crystal & space group & case & functional & remark & result & lab value \\
\hline
MgMoN2 & P63/mmc & In substituting for Mo, 1 in 8 & HSE & - & calculated gap between filled and empty levels 0.000 eV & - \\
tetragonal V3S2 & I4/mmm & 2D sheet, number of layers: 1 & HSE06+D3(BJ) & doubtful & density of states within about 0.2 eV of the Fermi level 0.489 states/eV per atom & - \\
tetragonal Zr2Ti2CrN5 & I4mm & - & r²SCAN & not the ground state & magnetic moment 0.27 μB per atom & - \\
Sc4CoRu3C8 & I-42m & - & SevenNet-0 (machine-learned potential) & - & volume 11.3 Å³ per atom & - \\
cubic Hf6Al2N & Fm-3m & - & PET-OMat-S (machine-learned potential) & - & shear modulus (Hill average) 55.58 GPa; Young's modulus (Hill average) 146.3 GPa; elastic constant C11 180.7 GPa; elastic constant C12 108.2 GPa; elastic constant C44 73.97 GPa; Poisson's ratio (Hill average) 0.316 & - \\
hexagonal Ga3Bi & P6_3/mmc & (0001) facet, 9.2 Å thick & LDA & - & work function 4.22 eV & - \\
orthorhombic Bi2WO6 & Aea2 & Ti_W, 1 out of 4 & BLYP & doubtful: it includes the strain energy of another functional's geometry & substitution energy 1.70 eV & - \\
YWN3 & Cmcm & - & GGA-PBEsol & - & volume 13.3 Å³ per atom & - \\
monoclinic Na3InSb2 & P2_1/c & Sn_Sb (site 3 of 4), 1 out of 16 & r²SCAN & - & substitution energy 1.24 eV & - \\
trigonal Ba2SH2 & P-3m1 & - & r²SCAN & - & hole mass (harmonic mean over directions) 0.721 m_e & - \\
orthorhombic Ca2Cu3O5 & Cmmm & (100) facet, 3.8 Å thick & HSE & - & calculated band gap 0.00 eV & - \\
orthorhombic Na3Ba2SrAsSb2 & Amm2 & - & r²SCAN & - & hole mass (harmonic mean over directions) 0.307 m_e; energy of mixing from Na3Ba3AsSb2 and Na3Sr3AsSb2 in the P-62m structure 1.474 meV/atom & - \\
monoclinic Ti2MnSe6 & C2/m & - & r2SCAN+rVV10 & - & mean distance from Se to its 3 nearest neighbours 2.529 Å & - \\
ScCuB & Cmcm & (100) surface, 6.8 Å film & LDA & - & work function 4.18 eV & - \\
cubic TiAs & P2_13 & (001) facet, 5.0 Å thick & PBEsol+DMFT & - & calculated band gap 0.00 eV & bulk TiAs (P63/mmc): band gap = 0 eV (metallic, no gap) \\
tetragonal TiNb2 & I4/mmm & - & HSE & - & density of states within about 0.4 eV of the Fermi level 1.276 states/eV per atom & - \\
rhombohedral Tl2InTiCl6 & R-3 & - & MACE-MPA-0 (machine-learned potential) & - & volume 31.3 Å³ per atom & - \\
tetragonal TiCuGeSi & P4/nmm & neutral V_Si, 32 atoms/cell & LDA & - & density of states within about 0.4 eV of the Fermi level 0.490 states/eV per atom & - \\
cubic RhIn2 & Fm-3m & (111) facet, 10.9 Å thick & LDA & - & work function 4.36 eV & - \\
cubic NaBa4B3N6 & Im-3m & neutral Ba_i, 28-atom supercell, referenced to the pure elements & HSE & doubtful: it includes the strain energy of another functional's geometry & formation energy 5.73 eV & - \\
triclinic Mg2CuAs2O8 & P-1 & (001) facet, 18.6 Å thick & r²SCAN & - & largest spin moment on one atom 0.700 μB & - \\
YSc7N8 & Pmmm & Ti substituting for Sc (site 3 of 4), 1 in 14 & HSE & - & calculated widest gap near the Fermi level 0.649 eV; calculated gap between filled and empty levels 0.000 eV & - \\
Co5Pt6Cu & - & slab cut parallel to the (010) plane, approximately 11 Å in thickness, {110}-oriented in the parent tetragonal frame, nickel in place of the outermost cobalt & GGA-PBEsol & - & mean distance to the nearest neighbour 2.570 Å; height between the outermost atoms 9.420 Å; distance from a replaced site to the nearest atom of the rest of the film 2.536 Å & - \\
CrVO4-type AlPO4 & - & neutral V_O (3-fold site), 48-atom supercell, referenced to the pure elements & GGA-PBEsol & - & formation energy 5.46 eV & - \\